Simulation summary

Q: What does LDA give for GeSb2Te4 (GST-124) (space group R-3m, rhombohedral) (remark: doubtful: it includes the strain energy of another functional's geometry)?
A: The heat of formation is 0.0 eV per atom.
Experimentally, it has a formation enthalpy of -0.1172 eV/atom (layered tetradymite-like, 298 K, silver-saturated, extrapolated from 455-505 K, EMF of galvanic cells).

Task: estimate the r2SCAN result for Ca2LaCP (space group P4mm) (remark: doubtful: the gap is so narrow that the bands may be crossed or inverted).
Answer: calculated direct band gap 0.741 eV

Q: What does LDA give for Ge2BiSbTe5 (space group R3m, rhombohedral) (biaxially strained by +1.6% in the (0001) plane)?
A: The average volume per atom is 30 Å^3/atom.

Q: What does LDA give for MoSn2 (space group P6_222, hexagonal)?
A: The average volume per atom is 19 Å^3/atom.

Task: estimate the revPBE result for NiCu2 (space group I4/mmm, tetragonal) (remark: doubtful).
Answer: average DOS within approximately ±0.2 eV of the Fermi level 0.691 states/eV per atom

Task: estimate the AM05 result for B31 nickel monosilicide (applied [010]–[100] shear of +6.75%).
Answer: average DOS within approximately ±0.2 eV of the Fermi level 0.261 states/eV per atom, ΔE vs. the undeformed cell 24.17 meV atom⁻¹ and shear stress 9.737 GPa

Q: What does LDA give for Ba3Ca3GaBiO2 (space group P-4m2)?
A: The average volume per atom is 25 Å^3/atom.

Q: What does r2SCAN give for ordered In0.5Al0.5N (space group P3m1, trigonal)?
A: The orientationally averaged effective hole mass (harmonic average) is 0.520 m0.

Q: What does rVV10 give for MnBr2 (manganese dibromide) (space group C2/m, monoclinic)?
A: The compression modulus is 24 GPa.
Experiment gives MnBr2 (P-3m1) a bulk modulus of 18.7 GPa.

Task: estimate the PET-MAD-S 1.6 (machine-learned potential) result for SnSi3 (space group R3m).
Answer: average volume per atom 24 Å^3/atom

Q: What does LDA give for ZrPtS4 (space group C2/m, monoclinic) (uniaxially strained by -1.6% along [001])?
A: The calculated direct band gap is 0.570 eV.

Task: estimate the HSE06@PBE result for In2AlGaO6 (space group R3, rhombohedral) (biaxially strained by +2% in the (0001) plane).
Answer: calculated bandgap 3.5 eV

Q: What does PBE give for In2O (diindium monoxide) (space group Pn-3m, cubic)?
A: The average volume per atom is 23 Å^3/atom.

Task: estimate the SCAN result for MgIn2N2F2 (space group F-43m) (remark: doubtful: it includes the strain energy of another functional's geometry).
Answer: heat of formation -1.1 eV per atom

Task: estimate the PBE result for NbO2 (niobium(IV) oxide) (space group I4_1/amd, tetragonal).
Answer: average DOS within approximately ±0.2 eV of the Fermi level 0.242 states/eV per atom

Task: estimate the r2SCAN result for rock-salt lanthanum monotelluride.
Answer: average volume per atom 34 Å^3/atom
In experiments on it, the volume is 33.22 Å³/atom (diffraction).

Q: What does HSE06@PBE give for a free-standing 2D crystal of Sb2Se3 (antimony(III) selenide)?
A: The E_vac − E_CBM is 4.1 eV.

Task: estimate the r2SCAN result for YTaSe4 (space group C2/c, monoclinic).
Answer: average volume per atom 25 Å^3/atom

Task: estimate the PBEsol result for Y2ScInN4 (space group Cm, monoclinic) (biaxially strained by +2% in the (001) plane).
Answer: ε(0) 67

Task: estimate the PBEsol result for NbMnB4 (space group Pmmm) (-1.5% uniaxial strain along [010]).
Answer: average DOS within approximately ±0.4 eV of the Fermi level 0.380 states/eV per atom, maximum site-projected spin moment 1.852 Bohr magnetons, ΔE vs. the undeformed cell 2.387 meV atom⁻¹ and axial stress under uniaxial loading (tensile positive) -6.051 GPa

Q: What does PBEsol give for CrTiN2 (space group P6_3/mmc, hexagonal)?
A: The heat of formation is -1.1 eV per atom.

Q: What does PBE give for TiAl3N4 (space group P-43m, cubic)?
A: The average DOS within approximately ±0.2 eV of the Fermi level is 0.522 states/eV per atom.

Task: estimate the PBEsol result for GeSi5C6 (space group P3m1) (on the lattice of SnSi5C6).
Answer: electron effective mass 0.45 m0

Q: What does PBE give for HgZn4S3Se2 (space group R3m)?
A: The calculated direct band gap is 0.844 eV.